Computed values

[HSE06+D3(BJ)] tetragonal C4H8I4Sn (space group P-421c), under an applied pressure of 6 GPa: theoretical Eg = 3.82 eV
[TPSSh] tetragonal NaAg3HfS4 (space group P-42m): theoretical Eg = 1.90 eV
[HSE] rhombohedral Hg4CdS3Se2 (space group R3m): theoretical Eg = 0.00 eV
[HSE12s] monoclinic Sn4SSe3 (space group C2/m), under uniaxial strain of -1.6% in the [001] direction: theoretical Eg = 0.00 eV [expt.: unstrained Sn4SSe3 (alloy, Pnma): band gap = 0.94 eV (300 K)]